Computed values

HSE06@PBE gives YGaN₂ (space group #12) a computed minimum vertical band gap of 2.933 eV.

LAK gives ordered Ge₀.₅Si₃.₅C (space group #8) (keeping the SnSi₇C₂ lattice) a computed minimum vertical band gap of 0.781 eV.

HSE06 gives La₂YBiO₄Te₂ (space group #38) (-2% uniaxial deformation along [010]) a computed minimum vertical band gap of 2.000 eV.

r2SCAN gives Au4AlGa3O8 (space group P1) a computed minimum vertical band gap of 0.322 eV.

HSE06 predicts that Hg₂Zn₄S₂Te₃Se (space group #8) has a computed minimum vertical band gap of 0.560 eV.

PBEsol predicts that CuAl₃As₂Se₂ (space group #115) has a computed minimum vertical band gap of 0.927 eV.

PBEsol+D3 gives AlBiTe (space group #62) a computed minimum vertical band gap of 1.042 eV.

HSE06 gives ZnGa2Se4 (space group Fd-3m) a computed minimum vertical band gap of 1.551 eV. Measurements on ZnGa2Se4 (defective stannite, I-42m) find a band gap of 2.32 eV (single crystal, 298 K, optical absorption).

ωB97X gives Mg₃Cd₂HgSe₆ (space group #156) (pressurized to 8 GPa) a computed minimum vertical band gap of 6.337 eV.

PBEsol predicts that Nb₃VS₁₀ (space group #6) has a computed minimum vertical band gap of 0.665 eV.

rev-vdW-DF2 gives InGaS₃ (space group #36) (+0.5% uniaxial deformation along [001]) a computed minimum vertical band gap of 1.619 eV. In the lab, unstrained InGaS3 (P61) shows a band gap of 2.73 eV (imaging spectroscopic ellipsometry).

GW (G0W0 from HSE06) predicts that Rb₃ClBr₂ (space group #164) has a computed minimum vertical band gap of 7.459 eV.

r2SCANh predicts that NaAu3HfTe4 (space group P-43m) (+3.6% biaxial strain in the (001) plane, other dimensions held) has a computed minimum vertical band gap of 1.508 eV.

HSE06 predicts that Sr₃Sb₂O₈ (space group #166) has a computed minimum vertical band gap of 4.459 eV.

HSE06 gives K₃Ag₂AuAs₂ (space group #12) a computed minimum vertical band gap of 1.533 eV.

HSE06 predicts that AgHg₂InSe₂S₂ (space group #1) has a computed minimum vertical band gap of 0.666 eV.